Formula	Symmetry	System	Method	Result
Zr2Co3Al	P63/mmc	(11-23) surface	r2SCAN	surface formation energy 2.21 J/m2
(001)-oriented tetragonal Cs2Sr3Ti4O11F2 surface	I4/mmm, no. 139	-	r²SCAN+rVV10	IP 2.72 eV
orthorhombic La3Th2N4H	Immm, no. 71	-	r2SCAN	magnetic moment per atom 0.00 μ_B/atom
(510)-oriented monoclinic Bi2MgS4 surface	C2/m, no. 12	-	r2SCAN	surface formation energy 0.41 J/m2
trigonal HgZnTi5N4	P3m1, no. 156	-	r2SCAN	bulk modulus K 186 GPa
monoclinic ZnTeO4	P21/c, no. 14	-	an optimally tuned hybrid (PBE-based, with a spin-orbit correction)	calculated difference between the minimum direct gap and the fundamental gap with the optimally tuned hybrid functional 0.00 eV
tetragonal Co2IrPd6Pt	P4/nmm, no. 129	-	r2SCAN	magnetic moment per atom 0.00 μ_B/atom
orthorhombic BaPrAlO4	P212121, no. 19	-	r2SCAN	formation energy per atom -3.37 eV/atom
orthorhombic CsRb2VSe3S	Pnma, no. 62	-	r²SCAN+rVV10	theoretical density 3.90 g/cc; energy above the lowest-energy combination of other phases -9 meV/atom; cohesive energy (E_coh) 3.66 eV/atom
rhombohedral TaW3C3	R3m, no. 160	no spin	r2SCAN	theoretical density 15.91 g/cc; cohesive energy (E_coh) 7.89 eV/atom; density of states at the Fermi energy 0.442 per eV per atom
trigonal La3Ga5SiO14	P3, no. 143	-	r2SCAN	modulus of rigidity (G) 46 GPa; E 118 GPa
trigonal TiOs3Si2	P-3m1, no. 164	-	r2SCAN	magnetic moment per atom 0.00 μ_B/atom
monoclinic YSc2Ge6SbTe12	C2/m, no. 12	-	r2SCAN	optical dielectric constant calculated with r2SCAN 17.36
Zn5Ni24VO30	C2/m	-	r²SCAN+U	magnetic moment per atom 0.05 μ_B/atom
trigonal Mg11HgB18O39	P3m1, no. 156	-	a hybrid's calculation of manganese's light (HSE06 ΔSCF on r²SCAN+U's structure, scaled to measurement)	photon energy of Mn(II) emission 2.3 eV
monoclinic Mg7Cd8SnSi16P32	P2, no. 3	-	r²SCAN, without spin-orbit coupling, over all directions	electron band mass 0.42 mₑ
MgPt(BO3)2	R-3	neutral O vacancy, O-rich	r2SCAN	formation energy 4.56 eV
rhombohedral K29Li3Si32	R-3, no. 148	no spin	r²SCAN+rVV10	theoretical density 1.75 g/cc; cohesive energy (E_coh) 3.06 eV/atom
tetragonal LiBaGa3N4	P42/m, no. 84	-	r²SCAN+rVV10	magnetic moment per atom 0.00 μ_B/atom
In32GeBi30Te	P-43m	-	r²SCAN+rVV10	magnetic moment per atom 0.00 μ_B/atom
V5B12	C2/m	(001) surface	r2SCAN	surface formation energy 2.40 J/m2
rhombohedral In2(CO3)3	R-3c, no. 167	-	HSE06	volume per atom 13.3 Å^3/atom
Ba6P2S3	P-3m1	-	r²SCAN+rVV10	bulk modulus K 35 GPa
(110)-oriented tetragonal Mg2FeIr5B2 surface	P4/mbm, no. 127	-	r2SCAN	vacuum work function 4.32 eV